{"compound": "Ir5Co3Al8", "space_group": "Amm2", "system": "+1% biaxial strain in the (100) plane", "method": "SevenNet-0 (machine-learned potential)", "V/N [A^3/atom]": 13}
{"compound": "In5BN6", "space_group": "Pmm2", "method": "GFN1-xTB (tight binding)", "V/N [A^3/atom]": 15}
{"compound": "Ba2TiNbO6", "space_group": "P4/mmm", "method": "GGA-PBE", "V/N [A^3/atom]": 14}
{"compound": "cubic SrTiO3", "system": "-1% uniaxial strain along [110]", "method": "rigid-ion Morse (force field)", "V/N [A^3/atom]": 12, "lab value": "unstrained SrTiO3 (Pm-3m): volume 11.91 Å³/atom (diffraction)"}
{"compound": "ZrTiN2I2", "space_group": "Pmm2", "system": "-1.6% uniaxial strain along [100]", "method": "PBE+D3(BJ)", "V/N [A^3/atom]": 22}
{"compound": "TiS2", "space_group": "P-3m1", "method": "DFT-LDA", "V/N [A^3/atom]": 17, "lab value": "volume 19.14 Å³/atom (diffraction)"}
{"compound": "Hg2SSe", "space_group": "R3m", "method": "CHGNet 0.3.0+D3(BJ) (machine-learned potential)", "V/N [A^3/atom]": 28}
{"compound": "GeSi6C7", "space_group": "R3m", "method": "GGA-PBE", "V/N [A^3/atom]": 11}
{"compound": "Al5As4Sb", "space_group": "I-4m2", "system": "-1% biaxial strain in the (001) plane", "method": "GGA-PBEsol", "V/N [A^3/atom]": 24}
{"compound": "InGa5N6", "space_group": "P3m1", "method": "r²SCAN", "V/N [A^3/atom]": 12}
{"compound": "ZnCd3O4", "space_group": "P-43m", "system": "+0.5% biaxial strain in the (111) plane", "method": "PET-OMat-S (machine-learned potential)", "V/N [A^3/atom]": 16}
{"compound": "Fe3Co2Mn", "space_group": "Cmmm", "method": "MACE-MPA-0 (machine-learned potential)", "V/N [A^3/atom]": 12}